Simulation summary

ilmenite NiTiO3 [R-3] was studied in DFT (PBEsol), where its volume equals 9.8 Å³/atom. When NiTiO3 (R-3) is measured, the volume is 10.08 Å³/atom (diffraction).
Within OFR2, α-diarsenic tritelluride is found to have a lattice constant a of 14.463 Å, a lattice constant b of 4.013 Å, a lattice constant c of 9.876 Å and a cell angle β of 95.28 degrees. Measurements on it find a = 14.4 Å (300 K, on the paper's own axes).
Within PBE0, rock-salt CsF [Fm-3m] (remark: of the electrons alone, at long wavelengths) is found to have a refractive index of 1.48 and a birefringence of 0.000. In the lab, it shows a refractive index of 1.48 (emission peak 390 nm).
yttrium iron garnet (Y₃Fe₅O₁₂) (structure from r2SCAN with a Hubbard U correction) was studied in r2SCAN+U with independent particles and HSE06's gap, where absorption reaches 1 per μm (remark: by direct transitions alone, 0.65 eV above the indirect gap), where its calculated optical gap equals 3.88 eV. As measured, it has a band gap of 3.0 eV.
BaLa2ZnO5 [I4/mcm] was studied in r2SCAN0, where its static dielectric constant equals 27.9. In experiments on it, the static permittivity is 20.3 (ceramic, at microwave frequency).
Within LAK, BaSn2S5 [Pccn] is found to have a lattice constant a of 6.763 Å, a lattice constant b of 10.875 Å and a lattice constant c of 11.725 Å. Experiment gives it a = 6.674, b = 10.607, c = 11.394 Å (293 K, diffraction, on the paper's own axes).
cubic sodium chlorate was studied in vdW-DF2, where its formation energy equals -0.71 eV/atom. Experiment gives NaClO3 (P213) a formation enthalpy of -365.8 kJ/mol, or -0.7583 eV/atom (298 K).
Within DFT (PBEsol), bixbyite In2O3 [Ia-3] is found to have an elastic constant C33 of 239 GPa, an elastic constant C44 of 60.2 GPa and an elastic constant C66 of 60.2 GPa.
Within RPA, B2 HfCo [Pm-3m] (on the r2SCAN structure) (remark: from ferromagnetic hcp Co) is found to have a formation energy of -0.32 eV/atom. As measured, HfCo (Pm-3m) has a formation enthalpy of -85.6 kJ/mol (298 K, direct synthesis calorimetry).
Cu6Sn5 [C2/c] was studied in vdW-DF-cx, where its formation energy equals -0.03 eV/atom. Experiment gives it a formation enthalpy of -77.4 kJ/mol, or -0.07293 eV/atom (η', 298 K).
L10 iron platinum was studied in DFT (PBE), where its spin moment of Fe equals 2.97 μB and its spin moment of Pt equals 0.38 μB. Measurements on it find an ordered moment of 2.8 μB (for Fe, by neutron diffraction, on a bulk sample).
ZnSO4·7H2O [P212121] was studied in PBE0, where its formation energy equals -1.18 eV/atom. Experimentally, it has a formation enthalpy of -735.6 kcal/mol for ZnSO4(H2O)7, or -1.181 eV/atom (goslarite, 298 K).
Within DFT-LDA, CuNb₃O₈ [No. 14] is found to have a volume of 11.0 Å³/atom. In the lab, it shows a volume of 11.67 Å³/atom (diffraction).
Ag₂MoI₄O₁₄ [No. 15] was studied in PBE+U, where its formation energy equals -0.83 eV/atom.
Within r2SCAN meta-GGA, C [Fd-3m] is found to have an electronic permittivity of 5.76. Measurements on it find an electronic permittivity of 5.66 (diamond, square of refractive index).
La-4310 [No. 64] was studied in rev-vdW-DF2, where its spin moment of Ni equals 0.46 μB.
Ca₃Fe₂Si₃O₁₂ garnet was studied in r2SCAN+D3, where its formation energy equals -2.93 eV/atom. In experiments on it, the formation enthalpy is -5771 kJ/mol (andradite, 298.15 K).
orthorhombic YFO [No. 62] was studied in r2SCAN+D4, where its formation energy equals -2.86 eV/atom.
Within HSEsol, Cu [Fm-3m] is found to have a Debye temperature of 360 K. In experiments on it, the Debye temperature is 330 K (single crystal, from elastic constants, from literature single-crystal elastic constants).
Within HSE06 hybrid DFT, calcite (calcium carbonate) is found to have an isotropic shear modulus of 34.1 GPa, an isotropic Young's modulus of 89.4 GPa, an isotropic Poisson's ratio of 0.311, an elastic constant C11 of 155 GPa, an elastic constant C12 of 60.7 GPa and an elastic constant C13 of 55.4 GPa. When it is measured, the shear modulus is 32.28 GPa (calcite, 298 K, Hill average of single-crystal stiffnesses, ultrasonic pulse), the Young's modulus is 88.3 GPa (polycrystal, compacted powder, extrapolated to zero porosity, four-point beam bending), the Poisson's ratio is 0.32 (calcite), the C11 is 137.4 GPa (calcite, single crystal, 298 K), the C12 is 55.4 GPa (calcite, single crystal, 298 K) and the C13 is 54.64 GPa (calcite, single crystal, 300 K).
Within r2SCAN+D3, plumbous oxide [No. 129] (remark: of the electrons alone, at long wavelengths) is found to have a refractive index of 2.44 and a birefringence of 0.104. Experimentally, PbO (P4/nmm) has a refractive index of 2.61 (litharge, average index) and a size of the birefringence of 0.13 (litharge, at 671 nm, ordinary minus extraordinary index, Li light).
rock-salt thulium monoarsenide [No. 225] was studied in optB88-vdW, where its lattice constant a equals 5.725 Å. When it is measured, a = 5.719 Å (NaCl structure).
HoNiSb [No. 216] was studied in DFT (PBEsol), where its formation energy equals -0.95 eV/atom.
Within B3LYP, chalcopyrite AgFeSe₂ is found to have a formation energy of -0.45 eV/atom.
Within HSE06 hybrid DFT, Li₂EuGeS₄ [No. 121] is found to have a lattice constant a of 6.538 Å and a lattice constant c of 7.780 Å. Experiment gives it a = 6.545, c = 7.696 Å.
YNiAl [P-62m] was studied in r2SCANh, where its volume equals 18.0 Å³/atom.
ferroelectric lithium metaniobate [No. 161] was studied in BLYP, where its isotropic shear modulus equals 52.3 GPa, its isotropic Young's modulus equals 133 GPa, its isotropic Poisson's ratio equals 0.272, its elastic constant C11 equals 173 GPa, its elastic constant C12 equals 55.8 GPa and its elastic constant C13 equals 53.7 GPa. When it is measured, the shear modulus is 68 GPa, the Young's modulus is 170 GPa, the Poisson's ratio is 0.25, the C11 is 200 GPa (trigonal, single crystal, 298 K, adiabatic), the C12 is 53 GPa (single crystal, constant field) and the C13 is 75 GPa (trigonal, single crystal, 293 K, ultrasonic).
Within HSEsol, osbornite (titanium(III) nitride) is found to have an isotropic shear modulus of 221 GPa, an isotropic Young's modulus of 542 GPa, an isotropic Poisson's ratio of 0.227, an elastic constant C11 of 694 GPa, an elastic constant C12 of 149 GPa and an elastic constant C13 of 149 GPa. When it is measured, the shear modulus is 192 GPa (cubic), the Young's modulus is 440 GPa, the Poisson's ratio is 0.22, the C11 is 625 GPa (cubic) and the C12 is 165 GPa (cubic).
Na2SO3 [P-3] was studied in MS2, where its formation energy equals -1.72 eV/atom. In the lab, it shows a formation enthalpy of -1.883 eV/atom (hexagonal).
beta-Bi₂Mo₂O₉ was studied in B3LYP, where its lattice constant a equals 12.126 Å, its lattice constant b equals 11.031 Å, its lattice constant c equals 17.246 Å and its cell angle β equals 134.66 degrees.
In₄(P₂S₆)₃ [No. 14] was studied in r2SCAN meta-GGA, where its volume equals 23.7 Å³/atom. Measurements on it find a volume of 22.39 Å³/atom (diffraction).
Within RPBE, NbF5 [C2/m] (remark: it relaxed far from the starting structure) is found to have a volume of 22.5 Å³/atom. Experimentally, it has a volume of 14.72 Å³/atom (diffraction).